Computed values

[DFT (PBEsol)] NbSe2, sheet, uniaxially strained in-plane by +1.5%, normal to a shortest lattice vector, remaining dimensions unchanged: D(E) averaged from about 0.2 eV below to about 0.2 eV above EF = 0.914 states/eV per atom
[DFT-LDA] hexagonal Ti3Co3GeSi2 [P-62m], under 12 GPa pressure: D(E) averaged from about 0.2 eV below to about 0.2 eV above EF = 0.703 states/eV per atom
[rev-vdW-DF2] Bi2CoNiO6 [P4mm]: D(E) averaged from about 0.2 eV below to about 0.2 eV above EF = 0.464 states/eV per atom, spin polarization near EF = -39.64 %, largest local spin magnetic moment μ_spin = 0.755 μB
[RPBE] NbWS2Se2, sheet, under an in-plane biaxial strain of -0.75%: D(E) averaged from about 0.2 eV below to about 0.2 eV above EF = 0.548 states/eV per atom
[vdW-DF-cx] rock salt YSe [Fm-3m], under 1 GPa pressure: D(E) averaged from about 0.2 eV below to about 0.2 eV above EF = 0.486 states/eV per atom, mean magnitude of the group velocity on the Fermi surface = 8.692 10⁵ m/s
[DFT (PBE)] α-Ti: D(E) averaged from about 0.2 eV below to about 0.2 eV above EF = 1.094 states/eV per atom
[r2SCAN meta-GGA] Pb3Si7 [I-4m2]: D(E) averaged from about 0.2 eV below to about 0.2 eV above EF = 0.321 states/eV per atom
[r2SCAN meta-GGA] hexagonal Pt2Sn [P6_3/mmc], under 20 GPa pressure: D(E) averaged from about 0.2 eV below to about 0.2 eV above EF = 0.365 states/eV per atom
[DFT (PBE)] orthorhombic ZrVMo2Si4 [Pmm2]: D(E) averaged from about 0.2 eV below to about 0.2 eV above EF = 0.595 states/eV per atom
[WC] CuInO2 [P3m1]: D(E) averaged from about 0.2 eV below to about 0.2 eV above EF = 0.431 states/eV per atom, mean magnitude of the group velocity on the Fermi surface = 1.973 10⁵ m/s
[r2SCAN meta-GGA] VSnS4 [Cmmm], at 3 GPa: D(E) averaged from about 0.2 eV below to about 0.2 eV above EF = 0.251 states/eV per atom, spin polarization near EF = 68.29 %, largest local spin magnetic moment μ_spin = 1.285 μB
[DFT (PBEsol)] Ca2Sc2CAs2 [P-6m2], on the lattice of Sr2Sc2CAs2 (remark: doubtful): D(E) averaged from about 0.2 eV below to about 0.2 eV above EF = 0.176 states/eV per atom
[r2SCAN meta-GGA] tetragonal K2MnCoF6 [P4/mmm], +2.4% axial strain in the [100] direction (remark: not the ground state): D(E) averaged from about 0.2 eV below to about 0.2 eV above EF = 0.117 states/eV per atom, spin polarization near EF = -37.39 %, largest local spin magnetic moment μ_spin = 4.109 μB
[DFT (PBE)] HfSnTe4 [P-3m1]: D(E) averaged from about 0.2 eV below to about 0.2 eV above EF = 0.349 states/eV per atom
[LAK] monoclinic ZrTi3Si2Ge2 [Pm], (010) biaxial strain, ε = +1.6%: D(E) averaged from about 0.2 eV below to about 0.2 eV above EF = 0.395 states/eV per atom
[PW91] monoclinic Ti2PtNiSi4 [Pm], (001) biaxial strain, ε = +1.6%: D(E) averaged from about 0.2 eV below to about 0.2 eV above EF = 0.382 states/eV per atom
[r²SCAN+rVV10] trigonal ZrTe2 [P-3m1]: D(E) averaged from about 0.2 eV below to about 0.2 eV above EF = 0.214 states/eV per atom, mean magnitude of the group velocity on the Fermi surface = 3.943 10⁵ m/s
[DFT (PBE)] RuNbN2 [P3m1], at 6 GPa: D(E) averaged from about 0.2 eV below to about 0.2 eV above EF = 0.385 states/eV per atom, mean magnitude of the group velocity on the Fermi surface = 5.347 10⁵ m/s
[DFT (PBE)] tetragonal SrCaAl2O6 [P4/mmm], at the lattice parameters of SrCaFe2O6: D(E) averaged from about 0.2 eV below to about 0.2 eV above EF = 0.650 states/eV per atom
[DFT (PBEsol)] L21 Ni2MnIn: D(E) averaged from about 0.2 eV below to about 0.2 eV above EF = 0.698 states/eV per atom, mean magnitude of the group velocity on the Fermi surface = 4.548 10⁵ m/s, spin polarization near EF = -35.65 %, largest local spin magnetic moment μ_spin = 3.543 μB [measured: ordered moment = 3.7 μB (for Mn, 15 K, XMCD)]
[DFT (PBEsol)] rhombohedral ordered Sn0.5Ge0.5 [R3m]: D(E) averaged from about 0.2 eV below to about 0.2 eV above EF = 0.121 states/eV per atom
[DFT (PBEsol)] tetragonal MnFePd3Ni3 [P-4m2], (001) biaxial strain, ε = -0.5%: D(E) averaged from about 0.2 eV below to about 0.2 eV above EF = 0.683 states/eV per atom, spin polarization near EF = -39.32 %, largest local spin magnetic moment μ_spin = 3.661 μB, energy difference ΔE with respect to the unstrained lattice = 0.546 meV atom⁻¹, direction-averaged in-plane stress σip (positive for tension) = -1.261 GPa
[r2SCAN meta-GGA] SnMoTe4, sheet: D(E) averaged from about 0.2 eV below to about 0.2 eV above EF = 0.670 states/eV per atom
[DFT (PBE)] D03 Fe3Ga [Fm-3m]: D(E) averaged from about 0.2 eV below to about 0.2 eV above EF = 1.072 states/eV per atom, mean magnitude of the group velocity on the Fermi surface = 2.575 10⁵ m/s, spin polarization near EF = -56.57 %, largest local spin magnetic moment μ_spin = 2.457 μB [measured: ordered moment = 1.7 μB (for Fe)]